* intermetallic MnCoPtNi [Imma, #74]: SevenNet-0 (machine-learned potential) volume 12 A^3/atom
* Ga₂Al₂AsP₃ [Pm, #6]: DFT-PBEsol volume 21 A^3/atom
* Bi2Te3 [R-3m]: DFT (LDA) volume 33 A^3/atom; vs experiment: volume 33.95 Å³/atom (diffraction)
* intermetallic AgAu [P4/mmm, #123]: PET-OMAD-S (machine-learned potential) volume 17 A^3/atom
* Hf₂ZrS₆ (hafnium zirconium sulfide) [R-3, #148]: PBE+D3(BJ) volume 22 A^3/atom
* gold [I4/mmm, #139]: MACE-MPA-0 (machine-learned potential) volume 18 A^3/atom; vs experiment: Au (Fm-3m): volume 16.96 Å³/atom (diffraction)
* intermetallic LiPd₅PtCd [P4/mmm, #123]: DFT-PBEsol volume 15 A^3/atom
* Ba3Zr2SnO9 [Cmmm]: DFT-PBE volume 15 A^3/atom